Computed values

vdW-DF-cx gives RhSi (P21/c) a formation enthalpy of -0.83 eV atom⁻¹. Experiment gives RhSi (P213) a formation enthalpy of -122.17 kJ/mol.
RPBE predicts that Tl2BiP2S7 (C2/c) (remark: it relaxed far from the starting structure) has a formation enthalpy of -0.38 eV atom⁻¹.
OFR2 gives cubic CaF2 a formation enthalpy of -3.93 eV atom⁻¹. Experimentally, it has a formation enthalpy of -1226.4 kJ/mol (fluorite, 298 K).
optB88-vdW gives rock salt SrSe a formation enthalpy of -2.21 eV atom⁻¹. As measured, it has a formation enthalpy of -92.2 kcal/mol (298 K).
HSE06+D3 predicts that chalcocyanite (CuSO4) has a formation enthalpy of -1.22 eV atom⁻¹. Experiment gives CuSO4 (Pnma) a formation enthalpy of -184 kcal/mol (298 K, anhydrous crystalline).
SCAN gives L12 YPd3 (Pm-3m) a formation enthalpy of -0.90 eV atom⁻¹. Experimentally, it has a formation enthalpy of -316 kJ/mol (direct synthesis calorimetry).
r2SCAN+D3 gives cubic SrTiO3 (Pm-3m) a formation enthalpy of -3.50 eV atom⁻¹. In the lab, it shows a formation enthalpy of -397 kcal/mol (perovskite, 298 K).
vdW-DF-cx gives TiBe12 (I4/mmm) a formation enthalpy of -0.14 eV atom⁻¹.
r2SCAN0 predicts that γ-Ni31Si12 has a formation enthalpy of -0.37 eV atom⁻¹. In experiments on Ni31Si12 (P321), the formation enthalpy is -1850 kJ/mol.
PET-OMATPES (a learned potential that was trained on r2SCAN), at its own relaxed structure and not DFT's gives Ga1 Pd2 Zr1 (Fm-3m) a formation enthalpy of -0.75 eV atom⁻¹.
rev-vdW-DF2 predicts that Cs1 Se3 Y1 Zn1 (Cmcm) has a formation enthalpy of -1.46 eV atom⁻¹.
r²SCAN gives cotunnite-type ThS2 a formation enthalpy of -2.31 eV atom⁻¹. As measured, ThS2 (Pnma) has a formation enthalpy of -626.3 kJ/mol (298 K).
r2SCAN+D4 predicts that Cs2 Ge3 S8 Zn1 (P2_1/c) (remark: it relaxed far from the starting structure) has a formation enthalpy of -0.86 eV atom⁻¹.
B3LYP gives MoSi2-type Hf2Cu a formation enthalpy of -0.16 eV atom⁻¹.
revPBE+D3 predicts that C14 ZrAl2 has a formation enthalpy of -0.58 eV atom⁻¹. In experiments on it, the formation enthalpy is -162 kJ/mol, or -0.5597 eV/atom (Knudsen effusion).
r2SCAN0 gives 211 MAX phase Cr2AlC a formation enthalpy of 0.13 eV atom⁻¹.